DFT results

r2SCAN0 run on Sc4Al3N7 [No. 160] finished: theoretical E_gap = 2.29 eV
PBE run on ScHf2Nb [No. 25] finished: mean atomic volume = 21.6 Å³/atom
revPBE run on PdPtTe2 [No. 164], ε = +2.4% along [1-100], all other strain components zero finished: theoretical E_gap = 0.00 eV
PBEsol run on marcasite-type cobalt diarsenide finished: mean atomic volume = 15.1 Å³/atom [experiment: CoAs2 (P21/c): volume 15.42 Å³/atom (diffraction)]
MACE-MPA-0 (machine-learned potential) run on Ag6AsPO8 [No. 195], P = 12 GPa finished: mean atomic volume = 13.2 Å³/atom
PBE run on B27 iron monoboride, +1.5% uniaxial deformation along [010] finished: electronic DOS in a window of about ±0.2 eV centered on the Fermi energy = 0.809 states/eV per atom, spin polarization near the Fermi level = -72.63 %, largest local spin magnetic moment μ_spin = 1.220 Bohr magnetons, E(ε) − E(0) = 1.432 meV atom⁻¹, tension-positive uniaxial stress = 3.750 GPa [experiment: unstrained FeB (Pnma): ordered moment 1.1 μB (for Fe, 4 K, magnetisation)]
r2SCAN run on TaSeS, 2D form finished: electronic DOS in a window of about ±0.2 eV centered on the Fermi energy = 0.751 states/eV per atom
PET-OMat-S (machine-learned potential) run on Nb4S3O5, 2D form finished: frequency of the lowest Γ-point optical mode (negative values denote imaginary frequencies) = 108.2 1/cm
HSE06 run on SnGeSeTe [No. 25], +1.5% biaxial strain parallel to (001) (remark: doubtful: the step to a band edge, which was taken from another method's bands, may not hold here) finished: theoretical E_gap = 0.00 eV
rSCAN run on GaNbC2 [No. 156] finished: electronic DOS in a window of about ±0.4 eV centered on the Fermi energy = 0.276 states/eV per atom
MACE-MPA-0+D3(BJ) (machine-learned potential) run on HfGeSi2O8 [No. 119], +1.6% biaxial strain parallel to (001) finished: mean atomic volume = 10.3 Å³/atom
r2SCAN run on L12 scandium trialuminide [No. 221] finished: mean atomic volume = 17.1 Å³/atom